DFT (LDA) gives tetraindium tritelluride (In₄Te₃) in R3̄m, #166 a ΔHf of -0.3 eV per atom. In the lab, In4Te3 (Pnnm) shows a formation enthalpy of -235.5 kJ/mol (powder, 298.15 K, bomb calorimetry of the reaction with Te to InTe).

MACE-MPA-0 (machine-learned potential) predicts that Mg₂HgSeTe₂ in I4̄m2, #119 has a polycrystalline shear modulus in the Voigt-Reuss-Hill approximation of 14.31 GPa, a Young's modulus E in the Hill approximation of 37.96 GPa, an elastic constant C11 of 60.16 GPa, an elastic constant C12 of 19.19 GPa, an elastic constant C13 of 30.13 GPa and an elastic constant C33 of 48.29 GPa.

GFN1-xTB (tight binding) gives ordered Sn₀.₃₁₂₅Ge₀.₆₈₇₅ in P3m1, #156 (external pressure of 2 GPa) an average volume per atom of 26 Å3/atom.

DFT (PBE) gives Na₂BiVO₆ in R3, #146 (in the Na₂BiNbO₆ lattice) a harmonic mean of the directional hole effective masses of 3.602 m₀.

DFT (PBEsol) gives a sheet of Bi5SbSeTe8 (+2% biaxial strain in its plane) an electron affinity (EA) of 4.8 eV.

PET-OMAD-S (machine-learned potential) predicts that ZrMoN₂ in P6̄m2, #187 has a lowest Γ-point phonon frequency excluding acoustic modes (imaginary reported as negative) of 145.8 cm^-1.

DFT (PBE) gives zinc metatitanate (ZnTiO₃) in Pm3̄m, #221 a theoretical energy band gap of 0.0 eV. Measurements on ZnTiO3 (R-3) find a band gap of 3.06 eV.

DFT (LDA) gives ordered GaSb₀.₅As₀.₅ in P4̄m2, #115 (under biaxial strain of -3% in the (100) plane) an average volume per atom of 24 Å3/atom.

DFT (PBEsol) predicts that TlAl₂CAs in P4mm, #99 (under biaxial strain of +1% in the (001) plane) has a total energy per atom referenced to zero strain of 1.526 meV per atom and an average in-plane normal stress (+ tensile, − compressive) of 1.243 GPa.

DFT (r2SCAN) gives Ba₃In₂O₃Te₃ in Imm2, #44 a ΔHf of -1.6 eV per atom.

DFT (PBEsol) predicts that ordered ZnSe₀.₅S₀.₅ in P4̄m2, #115 (under biaxial strain of +1% in the (001) plane) (remark: without LO-TO splitting) has a top zone-centre optical mode of 280 cm^-1.

LDA (VWN) predicts that LuIn₂Si in P4/mmm, #123 (remark: doubtful) has a density of states within about 0.2 eV of the Fermi energy of 0.376 states/eV per atom.

PBE+D3(BJ) predicts that hafnium diselenide (HfSe₂) in P6₃/mmc, #194 has a polycrystalline shear modulus in the Voigt-Reuss-Hill approximation of 18.95 GPa, a Young's modulus E in the Hill approximation of 49.25 GPa and an energy relative to the 1T phase of 176.3 meV per atom.

PBE+U gives cobalt(II) carbonate (CoCO₃) in R3̄c, #167 (+3% [0001] uniaxial strain) a theoretical energy band gap of 3.1 eV.

PBE+D3 gives ordered In₀.₅Al₀.₅N in P3m1, #156 (under biaxial strain of -0.5% in the (0001) plane) a total energy per atom referenced to zero strain of 0.745 meV per atom and an average in-plane normal stress (+ tensile, − compressive) of -1.586 GPa.

GW (G₀W₀@PBE) predicts that aluminium tantalate (AlTaO₄) in P4̄m2, #115 (external pressure of 8 GPa) has a theoretical energy band gap of 4.7 eV.

MACE-MPA-0 (machine-learned potential) predicts that Ta₃Nb₂VN₆ in P3, #143 (under biaxial strain of +1.2% in the (0001) plane) has an average volume per atom of 11 Å3/atom.

DFT (PBEsol) predicts that ordered Mg₀.₆₂₅Zn₀.₃₇₅Se₀.₇₅Te₀.₂₅ in P1, #1 (58% unlike-species pairs, P1 ordering) (remark: doubtful: it includes the strain energy of another functional's geometry) has a ΔHf of -0.9 eV per atom.

SCAN gives MnP-type palladium monosilicide a density of states within about 0.2 eV of the Fermi energy of 0.269 states/eV per atom.

SevenNet-l3i5 (machine-learned potential) gives CaPbTi₂O₆ in Pmm2, #25 (remark: doubtful: it relaxed to a cell whose proportions differ from the given one's by over 8%) a bulk modulus of 66 GPa.

DFT (PBE) gives HfSi5C6 in P3m1 (remark: doubtful) an ε∞ (isotropic average) of 9.142 and a mean long-wavelength refractive index of 3.024.

DFT (r2SCAN) predicts that LiGa in Fd-3m has a density of states within about 0.2 eV of the Fermi energy of 0.132 states/eV per atom.

DFT (PBEsol) gives Bi₂Se in I4₁/amd, #141 (+1% [001] uniaxial strain) (remark: doubtful) a density of states within about 0.2 eV of the Fermi energy of 0.425 states/eV per atom.

SevenNet-0 (machine-learned potential) gives ordered In₀.₅Ga₀.₂₅Al₀.₂₅As in Pm, #6 (under biaxial strain of +2% in the (001) plane) a total energy per atom referenced to zero strain of 5.713 meV per atom and an average in-plane normal stress (+ tensile, − compressive) of 1.702 GPa.

DFT (PBE) predicts that Er₄NiIn in F4̄3m, #216 has a ΔHf of -0.4 eV per atom.

optB86b-vdW gives Sc₂AlN₃ in I4/mmm, #139 an average volume per atom of 11 Å3/atom.

rigid-ion Morse (force field) gives monoclinic ZrO2 in P21/c (+3% biaxial strain in the (001) plane) a total energy per atom referenced to zero strain of 34.09 meV per atom and an average in-plane normal stress (+ tensile, − compressive) of 14.99 GPa.

SCAN predicts that YLuTa₂O₈ in P2, #3 (+2.4% (010) biaxial strain, out-of-plane dimension fixed) has an electron band mass of 2.05 m₀.

SevenNet-0 (machine-learned potential) predicts that K₂Sn₂Si₂O₇ in P3̄m1, #164 has a lowest Γ-point phonon frequency excluding acoustic modes (imaginary reported as negative) of 59.41 cm^-1.

HSE06@PBE gives NaGaTe₂ in I4/mcm, #140 a theoretical energy band gap of 0.6 eV.

DFT (LDA) gives TiHf₃C₃N in R3m, #160 (+1% (0001) biaxial strain, out-of-plane dimension fixed) a density of states within about 0.2 eV of the Fermi energy of 0.195 states/eV per atom.

DFT (PBEsol) predicts that InAl6P2Sb5 in R3m (on the lattice of InGa6P2Sb5) has an average nearest-neighbor distance ⟨dNN⟩ of 2.547 Å and a mean distance d_avg of the 4 nearest atoms from the Al site of 2.577 Å.